First-principles data

Calculations on SbB5As4O20 (I-4) with r²SCAN+rVV10 yield a density of 3.83 g/cm³, an energy above competing phases of 41 meV/atom and a cohesive energy of 5.29 eV/atom.
With isotropic Eliashberg theory in PBEsol, we obtain for LiCoNbSe₄ (No. 156) a superconducting temperature by isotropic Eliashberg theory of 6.0 K.
Calculations on WB (No. 62) (compare: structure) with LDA yield a volume in LDA of 10.12 Å³ per atom and a formation energy in LDA of -0.391 eV per atom. When WB (I41/amd) is measured, the volume is 10.27 Å³/atom (diffraction). When WB (tetragonal, I41/amd) is measured, the formation enthalpy is -71.1 kJ/mol (298 K).
Calculations on BaPt₂Al₂ (No. 139) with r2SCAN yield a share of sunlight that a flat surface absorbs of 33 %, a plasmonic quality −ε1/ε2 at 633 nm of 1.03, a reflectance at 633 nm of 73 % and a transmittance of daylight through a film 10 nm thick of 33 %.
With r2SCAN, we obtain for Mg2Ru2Ge (P4/mbm) a mean ε2 of the transitions between bands from 800 to 2500 nm of 16.7, a mean absorption of a small sphere in water from 700 to 1350 nm of 4.0 μm² per μm³ and a mean absorption of a small sphere in water from 400 to 700 nm of 18.1 μm² per μm³.
Calculations on CsScPb (No. 129) (temperature: 300, carriers: electrons, doping: 19) with r²SCAN's bands with HSE06's correction to the gap (with spin-orbit coupling) yield a computed band gap with spin-orbit coupling of 1.01 eV.
Calculations on K2TeS2 (Cmc21) with r2SCAN yield a formation energy of -1.0 eV/atom.
Calculations on Al4O2(BO4)(BO3) (Cmc21) (temperature: 300, bands: hse06, carriers: holes, doping: 19) with strained cells' levels (r²SCAN, without spin-orbit coupling) yield a holes' deformation potential of 1.4 eV.
With r2SCAN, we obtain for NaMgBO₃ (No. 198) a formation energy of -2.6 eV/atom.
Calculations on Pb2HfSe4 (Pbam) with a learned potential, on a structure that the potential relaxed and DFT didn't yield a volume by a learned potential, on a structure that it relaxed and DFT didn't of 27.54 Å³ per atom, a formation energy by a learned potential, on a structure that it relaxed and DFT didn't of -0.928 eV per atom and an energy above rivals by a learned potential, on a structure that it relaxed and DFT didn't of 32 meV per atom.
Calculations on Dy2Pd4InBi (P4/mmm) with r2SCAN yield a formation energy of -0.8 eV/atom.
Calculations on LaTh₄Ni₄ (No. 71) (element: La) with PBEsol, harmonic yield a lowest optical phonon at Γ (negative if imaginary) by PBEsol of 27 cm⁻¹, a highest phonon at Γ without the LO shift by PBEsol of 179 cm⁻¹ and a top of the phonon spectrum by PBEsol of 188 cm⁻¹.
Calculations on antiperovskite Ce₃AlN with r2SCAN yield a volume of 24 Å³/atom.
Calculations on TaSe₄ (No. 66) with r2SCAN yield a width of the clear window above the lowest plasmon of 0.14 eV, a width of the hyperbolic range of photon energy of 0.33 eV, a chroma C* of 9, a lightness L* of 59, a redness a* of -9 and a yellowness b* of 2.
With r2SCAN, we obtain for SnNbSe₂ (No. 187) a lightness L* of 70, a least plasma energy over polarisations of 2.03 eV and a plasmonic quality −ε1/ε2 at 633 nm of 0.00.
With r2SCAN, we obtain for Na₂PdCuH₆ (No. 225) a logarithmic mean energy of the phonons that couple in r2SCAN of 94.8 meV, a London penetration depth without defects in r2SCAN of 42 nm, a coherence length without defects in r2SCAN of 228 nm, a spread of the superconducting gap over the Fermi surface in r2SCAN of 16 % and a product of λ and the phonons' mean square energy in r2SCAN of 6292 meV².